DFT results

SnSe2O6 in P21/c, No. 14
functional: DFT (PBE)
average volume per atom: 17.6 A^3/atom

SiGe in Pmma, No. 51, under uniaxial strain of +2.4% in the [001] direction
functional: Tersoff (force field)
average volume per atom: 21.5 A^3/atom

kagome FeSn in P6/mmm
functional: SevenNet-l3i5 (machine-learned potential)
remark: not the ground state
average volume per atom: 18.0 A^3/atom
observed: volume = 18.15 Å³/atom (diffraction)

Ba2ZrTiO6 in P4/mmm, No. 123, under uniaxial strain of +2% in the [001] direction
functional: DFT (r2SCAN)
average volume per atom: 14.0 A^3/atom

BaPbZr2O6 in P4/mmm, No. 123, under uniaxial strain of +3% in the [110] direction
functional: DFT (PBEsol)
average volume per atom: 14.7 A^3/atom

antifluorite Na2S, +0.8% equibiaxial strain in (001)
functional: DFT (r2SCAN)
average volume per atom: 23.0 A^3/atom
observed: unstrained Na2S (Fm-3m): volume = 23.39 Å³/atom (diffraction)

α-cristobalite SiO2, under uniaxial strain of -1% in the [110] direction
functional: DFT (PBEsol)
average volume per atom: 14.8 A^3/atom
observed: unstrained SiO2 (P41212): volume = 14.40 Å³/atom (338 K, diffraction)

Sc2GaAlN4 in Pmm2, No. 25
functional: PET-MAD-S 1.6 (machine-learned potential)
average volume per atom: 11.8 A^3/atom